Q: What does SOGGA11 give for tetragonal CaRuGa2 in P4/mmm?
A: The formation energy is -0.30 eV/atom.

Q: What does r2SCAN+D4 give for hexagonal KInO2 in P63/mmc (remark: without LO-TO splitting)?
A: The highest zone-center phonon frequency is 519 cm-1.

Q: What does DFT (PBEsol) give for Na3Au2Br in P4/mmm?
A: The volume is 21.9 Å³/atom.

Q: What does r2SCAN+D3(BJ) give for SnPtS4 in P-3m1 (+3% uniaxial strain along [1-100])?
A: The energy relative to the unstrained cell is 8.378 meV/atom and the uniaxial stress, positive in tension is 4.342 GPa.

Q: What does HSE06+D3 give for orthorhombic H5NBr2 in Imm2 (at 4 GPa) (remark: without LO-TO splitting)?
A: The highest zone-center phonon frequency is 3292 cm-1.

Q: What does DFT (PBEsol) give for orthorhombic ordered In0.5Al0.5P0.5Sb0.5 in Pmc21?
A: The formation energy is -0.18 eV/atom.

Q: What does r2SCAN meta-GGA give for ZnS in R3m (+4.5% biaxial strain in the (0001) plane, other dimensions held) (remark: without LO-TO splitting)?
A: The highest zone-center phonon frequency is 315 cm-1.
When unstrained ZnS (F-43m) is measured, the highest zone-centre phonon is 277.5 cm⁻¹ (16 K, Raman scattering).

Q: What does PET-MAD-S 1.6 (machine-learned potential) give for K2NaYI6 in R3 (remark: without LO-TO splitting)?
A: The highest zone-center phonon frequency is 152 cm-1.

Task: estimate the BLYP result for tetragonal Rb2MgSiTe4 in I-42m.
Answer: formation energy -0.80 eV/atom

Task: estimate the DFT (PBEsol) result for cubic CsInH4 in F-43m.
Answer: calculated band gap 4.08 eV

Q: What does HSE06 hybrid DFT give for orthorhombic TiNbRu4Al2 in Pmm2 (remark: doubtful: it includes the strain energy of another functional's geometry)?
A: The formation energy is -0.52 eV/atom.

Q: What does HSE06 hybrid DFT give for orthorhombic zirconium disilicide (ZrSi2) in Cmcm (under uniaxial strain of -3% in the [100] direction)?
A: The lowest optical phonon at the zone centre (negative if imaginary) is 155.8 cm⁻¹.

Q: What does r2SCAN meta-GGA give for ilmenite lithium metaniobate ((11-20) plane strained biaxially by -2%)?
A: The energy relative to the unstrained cell is 4.636 meV/atom and the mean in-plane stress, positive in tension is -3.450 GPa.

Task: estimate the optB88-vdW result for TiAsPS6 in R3.
Answer: volume 23.2 Å³/atom

Q: What does optPBE-vdW give for monoclinic RbKN2F in C2/m?
A: The density of states within about 0.4 eV of the Fermi level is 0.435 states/eV per atom and the energy of mixing from K2N2F and Rb2N2F in the C2/m structure is 5.33 meV/atom.

Q: What does r2SCAN+SOC give for Ti3ZnAl2 in Cmmm?
A: The volume is 15.7 Å³/atom.

Q: What does GFN1-xTB (tight binding) give for InGa2AlP2As2 in Cm?
A: The volume is 23.2 Å³/atom.

Q: What does HISS+SOC give for orthorhombic Sc4As3Se in Cmmm (fixed Sc4As3S cell)?
A: The density of states within about 0.2 eV of the Fermi level is 0.179 states/eV per atom.

Task: estimate the HISS+SOC result for tetragonal LaIrIn5 in P4/mmm.
Answer: density of states within about 0.2 eV of the Fermi level 0.296 states/eV per atom

Task: estimate the r2SCAN+D3(BJ) result for NaCl-type cadmium(II) selenide ((001) plane strained biaxially by +2%).
Answer: density of states within about 0.2 eV of the Fermi level 0.170 states/eV per atom, mean Fermi velocity 3.110 10⁵ m/s, energy relative to the unstrained cell 6.713 meV/atom and mean in-plane stress, positive in tension 2.490 GPa

Q: What does r2SCAN meta-GGA give for orthorhombic CaZnO2 in Pnma?
A: The density is 4.801 g/cm³, the mean distance to the nearest neighbour is 2.067 Å, the lattice constant a is 5.579 Å, the lattice constant b is 3.184 Å, the lattice constant c is 10.71 Å and the mean distance from the Ca site to its 7 nearest neighbours is 2.437 Å.

Task: estimate the HSEsol result for Ti3Sn in Pm-3m (remark: without LO-TO splitting).
Answer: highest zone-center phonon frequency 264 cm-1

Task: estimate the HSE06 hybrid DFT result for monoclinic ordered Mg0.5Hg0.5O in C2/c (remark: doubtful: it includes the strain energy of another functional's geometry).
Answer: formation energy -1.48 eV/atom

Task: estimate the Tersoff (force field) result for beta-beryllium monoxide (+2.4% (001) biaxial strain, out-of-plane dimension fixed).
Answer: energy relative to the unstrained cell 13.62 meV/atom and mean in-plane stress, positive in tension 10.48 GPa